Computed values

When Hf3NbCN2 (space group I4mm) is calculated with WC, the electronic DOS in a window of about ±0.2 eV centered on the Fermi energy is 0.375 states/eV per atom.
When MgTiAuZn (space group F-43m) (on the lattice of MgZrAuZn) is calculated with MS-PBEl, the electronic DOS in a window of about ±0.2 eV centered on the Fermi energy is 0.512 states/eV per atom and the average band velocity magnitude at EF is 4.168 10⁵ m/s.
We ran DFT (r2SCAN) on Ca4NPTe (space group Cmcm) and found that its directional harmonic mean hole mass ⟨1/mh*⟩⁻¹ is 0.363 m_e.
We ran vdW-DF2 on TaAl (space group P63/mmc) and found that its V/N is 18.0 Å³/atom.
We ran DFT (r2SCAN) on In2SnS (space group R-3m) and found that its crystal density is 6.244 g/cc, its nearest-neighbor distance averaged over all atoms is 2.894 angstrom, its cell parameter a is 3.942 angstrom, its c is 22.55 angstrom and its mean bond length between the Sn site and its 6 nearest neighbours is 3.079 angstrom.
We ran DFT (r2SCAN) on SrLaZr2O6 (space group I-42m) and found that its crystal density is 6.005 g/cc, its nearest-neighbor distance averaged over all atoms is 2.202 angstrom, its cell parameter a is 5.756 angstrom, its c is 8.428 angstrom and its mean bond length between the Zr site and its 6 nearest neighbours is 2.107 angstrom.
When ordered Ti0.5Zr0.5S0.5Se1.5 (space group P3m1) is calculated with DFT (LDA), the V/N is 21.3 Å³/atom.
When CrCo2 (space group Immm) is calculated with DFT (r2SCAN) (remark: doubtful), the B0 is 111 GPa.
We ran DFT (PBEsol) on ordered AlP0.25As0.75 (space group P3m1) and found that its mean long-wavelength refractive index is 3.035.
When ZrGeO4 (space group Cmmm) (+1.5% biaxial strain in the (001) plane) is calculated with MACE-MPA-0 (machine-learned potential), the V/N is 11.8 Å³/atom. Experiment gives unstrained ZrGeO4 (I41/a) a volume of 10.41 Å³/atom (diffraction).
We ran r2SCAN+D4 on K3ClBr2 (space group P-3m1) (at 0.5 GPa) (remark: without LO-TO splitting) and found that its highest Γ-point phonon frequency is 177 cm-1.
We ran hybrid DFT (HSE06) on ZrNbRuN3 (space group P6322) and found that its V/N is 10.8 Å³/atom.
We ran r2SCAN+D3(BJ) on Sr2AlO3H (space group I4mm) and found that its mean electronic dielectric constant ε∞ is 3.542, its mean long-wavelength refractive index is 1.882 and its birefringence (ne − no) is 0.021.
We ran GFN1-xTB (tight binding) on α-GaN (-1.2% uniaxial strain along [11-20]) and found that its elastic strain energy is 0.859 meV atom⁻¹ and its uniaxial normal stress (compression negative) is -1.772 GPa.
When MgZn4Te2Se3 (space group P1) is calculated with HLE16, the directional harmonic mean hole mass ⟨1/mh*⟩⁻¹ is 0.520 m_e.
When CdGa4Sb4Te (space group R3m) is calculated with PET-OMat-S+D3(BJ) (machine-learned potential), the enthalpy of formation is -0.12 eV per atom.